According to r²SCAN+SOC, Sn4SiGe3 in Pmm2 has a density of states N(E) averaged over approximately E<sub>F</sub> ± 0.2 eV of 0.072 states/eV per atom.

According to DFT-PBEsol, LaAgPb in P6<sub>3</sub>mc has a computed band gap of 0.00 eV.

In the lab, Sr2FeTaO6 (P21/c) shows a volume of 12.57 Å³/atom (diffraction). At the SCAN level, Sr2FeTaO6 in Fm-3m (remark: not the ground state) shows a V/N of 12.5 Å^3/atom.

According to HSE12, AgCr<sub>4</sub>NiTe<sub>8</sub> in F-43m (remark: doubtful) has a maximum local spin moment of 3.317 Bohr magnetons.

According to PET-MAD-S 1.6 (machine-learned potential), Ti<sub>4</sub>MoAl in P4/mmm (remark: doubtful: the cell is unstable against strain in DFT) has a bulk modulus B of 120 GPa.

At the DFT-PBEsol level, BaTiP<sub>2</sub>S<sub>8</sub> in P-3 shows a V/N of 21.1 Å^3/atom.

At the SevenNet-0 (machine-learned potential) level, Sc<sub>4</sub>ZrC<sub>4</sub> in I4/m shows a Hill shear modulus of 68.09 GPa, a VRH Young's modulus of 175.3 GPa, a single-crystal elastic constant C11 of 242.9 GPa, a single-crystal elastic constant C12 of 66.71 GPa, a single-crystal elastic constant C13 of 88.95 GPa and a single-crystal elastic constant C33 of 266.5 GPa.

According to r²SCAN+D4, Ca2AsF in Pmmn has a V/N of 22.1 Å^3/atom.